When BaPtS (P63/mmc) is calculated with r2SCAN meta-GGA, the ΔE_f is -1.3 eV atom⁻¹.
We ran HSE06 hybrid DFT on Sr2P (I41/amd) and found that its ΔE_f is -0.9 eV atom⁻¹.
When ZrTi2SnS8 (P2/m) ((001) biaxial strain, ε_∥ = +1.5%, ε_⊥ = 0) is calculated with rVV10, the softest optical mode frequency at q = 0 (negative if unstable) is -116.8 cm⁻¹.
We ran HSE06+D3(BJ) on NbS2 (R-3m) (pressure: 1 GPa) (remark: without LO-TO splitting) and found that its ω_max(Γ) is 437 cm⁻¹. Measurements on NbS2 (3-layer polytype, R3m) at ambient pressure find a highest zone-centre phonon of 450 cm⁻¹ (Raman spectroscopy).
When AgGaP2Se2S4 (P1) is calculated with r²SCAN+D3(BJ) (remark: doubtful), the hole conductivity effective mass (directional harmonic mean) is 0.802 m₀.
We ran DFT (PBEsol) on Zn2InAl3O8 (R-3m) and found that its conduction-band effective mass is 0.30 m₀.
We ran HSE06 hybrid DFT on In5PBi2Sb2 (R3m) (on the lattice of Ga5PBi2Sb2) and found that its computed bandgap is 0.0 eV.
When Ge3Se4O2 (P1) (+1.2% biaxial strain in the (010) plane) is calculated with DFT (PBEsol), the computed bandgap is 1.3 eV.
We ran PBEsol+SOC on AgCu (Pm-3m) and found that its ΔE_f is 0.1 eV atom⁻¹.
When Na3VH6 (R-3) (on the lattice of Na3CrH6) is calculated with PBEsol+SOC, the electronic DOS in a window of about ±0.2 eV centered on the Fermi energy is 0.691 states/eV per atom, the maximum atom-resolved spin moment is 1.732 μ_B and the maximum absolute local orbital moment is 0.076 μ_B.
We ran DSH on CsLiCdTe2 (I-4m2) and found that its computed minimum vertical band gap is 2.816 eV.
We ran revTPSS on K2HSCl (P21/m) (remark: doubtful: it includes the strain energy of another functional's geometry) and found that its ΔE_f is -1.3 eV atom⁻¹.